DFT results

Q: What does HSE06 give for AgGaAl2P2S2 (Pmc21, No. 26)?
A: The theoretical minimum direct band gap is 2.73 eV.

Task: estimate the HSE06 result for W2SiS6 (P2, No. 3).
Answer: theoretical minimum direct band gap 2.34 eV

Q: What does HSE06 give for CuNbMo2Se6 (Cmc21, No. 36)?
A: The theoretical minimum direct band gap is 0.99 eV.

Q: What does r²SCAN+U give for Cu5GaGe5BO18 (P1)?
A: The theoretical minimum direct band gap is 1.99 eV.

Q: What does HSE06 give for K3NaCu4Se4 (P-3m1)?
A: The theoretical minimum direct band gap is 1.34 eV and the theoretical band gap with SOC is 1.29 eV.

Task: estimate the HSE06 result for LiPrSi2O6 (C2/c, No. 15) (remark: 4f levels left out).
Answer: theoretical minimum direct band gap 6.63 eV

Q: What does HSE06+D3 give for Mg5Te4Se (R3m, No. 160)?
A: The theoretical minimum direct band gap is 2.49 eV, the theoretical band gap with SOC is 1.32 eV, the mass per unit volume is 5.01 g/cm3 and the energy above the convex hull of competing phases is 34 meV/atom.

Experiment gives Nd2O3 (Ia-3) an optical gap of 4.8 eV (give or take 0.1, at an unstated temperature, by spectroscopic ellipsometry, on an epitaxial film).
Task: estimate the HSE06 result for Nd2O3 (R-3c, No. 167) (remark: 4f levels left out).
Answer: theoretical minimum direct band gap 5.60 eV